DFT results

| formula | space group | case | method | remark | result | experiment |
|---|---|---|---|---|---|---|
| monoclinic KInS2 | C2/c | - | r2SCAN0 | - | lattice constant a 11.042 Å; unit-cell edge length b 11.041 Å; length of lattice vector c 15.031 Å; β 100.91 ° | - |
| zirconium nickel tin half-Heusler | - | - | revPBE | - | bulk modulus B 116 GPa | - |
| monoclinic Tl2TeI6 | P21/c | - | DFT-PBE | - | ΔEf -0.39 eV atom⁻¹ | - |
| rocksalt sodium iodide | - | - | r2SCAN0 | - | cell volume per atom 33.6 A^3/atom | volume 33.90 Å³/atom (diffraction) |
| Gd4GaSbS9 | Aea2 | - | r2SCAN+D3 | - | ΔEf -1.81 eV atom⁻¹ | - |
| perovskite KMgF3 | Pm-3m | - | vdW-DF2 | - | lattice constant a 4.059 Å | a = 4.01 Å (perovskite, cubic or pseudocubic cell) |
| HgCl2 | Pnma | on the r2SCAN+rVV10 structure | G₀W₀@r2SCAN | - | calculated minimum direct energy gap 5.17 eV | band gap 4.4 eV |
| CdCl2-type iron(II) chloride | - | - | DFT-PBEsol | - | μ_spin(Fe) 3.39 μ_B | ordered moment 4.4 μB (hexagonal, for Fe, neutron diffraction) |
| Si (silicon) | - | - | r2SCAN-L | without LO-TO splitting | maximum zone-center phonon frequency (no LO-TO splitting) 515 1/cm | highest zone-centre phonon 521 cm⁻¹ (at room temperature, by Raman spectroscopy) |
| rock-salt BaTe | Fm-3m | - | SCAN | - | lattice constant a 7.057 Å | a = 6.99 Å (rock-salt, 298 K) |
| orthorhombic CsTmCdTe3 | Cmcm | - | DFT-HSE06 | - | ΔEf -1.25 eV atom⁻¹ | - |
| scheelite calcium tungsten oxide | - | geometry optimized with r2SCAN | CAM-B3LYP | - | calculated minimum direct energy gap 8.92 eV | - |